SnBiSbSe4 in R3m by r2SCAN+rVV10 (remark: doubtful: the gap is so narrow that the bands may be inverted) => mean electron effective mass 0.16 m_e
CSi5 in P3m1, V(Si)⁰ (site 2 of 5), 24-atom supercell by PBEsol (remark: doubtful) => density of states within about 0.4 eV of the Fermi level 0.238 states/eV per atom
CuAl4 in C2/m by r2SCAN => theoretical band gap 0.00 eV
β-Ge3N4, (0001) surface plane, t_film = 6.2 Å by BLYP => ionization energy 6.05 eV
zinc blende BP by MACE-MPA-0+D3(BJ) (machine-learned potential) => formation energy -0.46 eV/atom; vs measured: formation enthalpy = -115 kJ/mol (give or take 0.024, from β-rhombohedral boron and white phosphorus, at 298 K, by fluorine combustion calorimetry)
TiSiC2 in R3m by PBEsol => mean electronic relative permittivity 13.29, long-wavelength refractive index (mean over directions) 3.645
CaTa2O6 in P42/mnm by PET-OMAD-S+D3(BJ) (machine-learned potential) => volume 12.3 Å³/atom; vs measured: CaTa2O6 (Pnma): volume = 12.41 Å³/atom (diffraction)
L10 FePd in P4/mmm, (110) surface plane, t_film = 15.3 Å by MACE-MPA-0 (machine-learned potential) => surface energy 1.73 J/m2
HfReSi in P-62m, (10-10) surface plane, t_film = 6.0 Å by PBEsol => work function 4.25 eV
GaAlO3 in Cm, neutral Ga vacancy (6-fold site), 30-atom cell, from the pure elements by LDA (remark: doubtful: it includes the strain energy of another functional's geometry) => formation energy 10.13 eV
CdZn4S4Se in Imm2, V(Zn)⁰ (site 2 of 4), pure-element reservoirs, 30-atom supercell by PBE => formation energy 4.02 eV
sulvanite Cu3VS4 by LAK => hole mass (harmonic mean over directions) 0.828 m_e
Ge5SiN8 in F-43m by PBEsol => lattice constant a 8.153 Å
CoF2 in P42/mnm, under -1.6% of biaxial strain in the (001) plane by r2SCAN => largest spin moment on one atom 2.590 μB; vs measured: unstrained CoF2 (P42/mnm): ordered moment = 2.57 μB (for Co, at a low temperature)
ScInO3 in R32 by PBEsol (remark: doubtful) => hole mass (harmonic mean over directions) 1.404 m_e
FeNiB2 in P21/m by PBEsol => volume 7.7 Å³/atom